Simulation summary

According to r2SCAN, the (110) surface of L10 IrV (P4/mmm) (11.5 Å film) has an E_vac − EF of 4.78 eV.
At the PBE level, monoclinic WMo2AlN4(010) surface (Cm) (7.7 Å film) shows an E_vac − EF of 4.06 eV.
At the PBEsol level, beta-strontium disilicide(110) surface (14.0 Å film) shows an E_vac − EF of 3.39 eV.
According to PBEsol, S substituting for Br in a sheet of ZrNBr (12.5% S) (remark: doubtful) has an E_vac − EF of 6.13 eV.
According to PBE, fcc palladium(111) surface (6.8 Å film) has an E_vac − EF of 5.24 eV. As measured, it has a work function of 5.55 eV ((111) face).
According to PBEsol, the (010) surface of GeSi3C3Sn (Cm) (6.9 Å film) (remark: doubtful) has an E_vac − EF of 4.78 eV.
According to LDA, hexagonal AlCu(11-20) surface (P-6m2) (5.6 Å film) has an E_vac − EF of 4.10 eV.
According to PBEsol, alpha-iron(111) surface (8.2 Å film) has an E_vac − EF of 3.91 eV. Measurements on it find a work function of 4.81 eV ((111) face).
At the LDA level, a (101) slab of tetragonal Zr2Si (dizirconium silicide) (I4/mcm) (6.2 Å film) shows an E_vac − EF of 3.54 eV.
At the r²SCAN+rVV10 level, monoclinic PtCu3(010) surface (C2/m) (8.1 Å film) shows an E_vac − EF of 4.66 eV.
According to PBE, trigonal NiAuSn2(11-20) surface (P-3m1) (12.5 Å film) has an E_vac − EF of 4.45 eV.
At the PBE level, a neutral Ta vacancy in a sheet of TaSe2 (tantalum diselenide) (36-atom cell) shows an E_vac − EF of 4.85 eV.